How well do first-principles methods describe SbAsO4 (P21/m)?

Volume. Measurements give 14.65 Å³/atom (diffraction). Calculations give 14.78 Å³/atom with r2SCAN+D4, 14.54 Å³/atom with HSE06+D3, 14.63 Å³/atom with r2SCAN+D3(BJ), 16.76 Å³/atom with DFT (PBE), 16.29 Å³/atom with HSE06 hybrid DFT, 14.98 Å³/atom with DFT (PBEsol), 15.28 Å³/atom with r2SCAN meta-GGA, 14.88 Å³/atom with SevenNet-0+D3(BJ) (machine-learned potential), 14.83 Å³/atom with rev-vdW-DF2, 14.74 Å³/atom with r2SCAN+D3, 14.94 Å³/atom with PBE+D3(BJ) and 14.6 Å³/atom with r2SCAN+rVV10.